Calculated properties

CuC4N2H4Cl2 (C2/m), sheet, 1 layer | BEEF-vdW | maximum atom-resolved spin moment: 0.524 Bohr magnetons
Cs₂HfF₄Cl₂ (#12), neutral missing chlorine atom, 36-atom cell | DFT (r2SCAN) (remark: doubtful: differences from other cells or methods may come from unequal k-meshes, smearings or other settings) | maximum atom-resolved spin moment: 0.133 Bohr magnetons
CoCrFeO₄ (#74), neutral missing oxygen atom (next to 1 Co, 2 Cr and 1 Fe), 28-atom cell | HISS (remark: not the ground state) | maximum atom-resolved spin moment: 4.110 Bohr magnetons
TaNbO₅ (#9), rhenium dopant on a tantalum site, 1 in 4 | DFT (r2SCAN) (remark: doubtful: two programs disagree under PBEsol) | maximum atom-resolved spin moment: 0.945 Bohr magnetons
double perovskite Ba₂ScSbO₆, germanium dopant on an antimony site, 1 in 4 | HLE16 | maximum atom-resolved spin moment: 0.133 Bohr magnetons
NiPSe₃ (#148), sheet, 2 layers | TM (remark: not the ground state) | maximum atom-resolved spin moment: 1.297 Bohr magnetons
Cs₂KMoBr₄Cl₂ (#139) | DD-r²SCANH | maximum atom-resolved spin moment: 2.590 Bohr magnetons
RuInO₄(001) (#13), 7.8 Å film | DFT (r2SCAN) (remark: not the ground state) | maximum atom-resolved spin moment: 1.632 Bohr magnetons
α-Cu3V2O8 (P-1) | DFT (r2SCAN) | maximum atom-resolved spin moment: 0.687 Bohr magnetons
K₂AgNiBr₆(10-10) (#148), 4.2 Å film | DFT-LDA | maximum atom-resolved spin moment: 1.429 Bohr magnetons
InNbO₃, neutral missing indium atom in a sheet, 30-atom cell | r²SCAN+rVV10 (remark: doubtful: differences from other cells or methods may come from unequal k-meshes, smearings or other settings) | maximum atom-resolved spin moment: 0.163 Bohr magnetons
KMoPO5Cl (P4/nmm) | DFT-LDA | maximum atom-resolved spin moment: 0.785 Bohr magnetons [measured: KMoPO5Cl (C2/m): ordered moment = 0.54 μB (for Mo, 1.5 K, neutron powder diffraction)]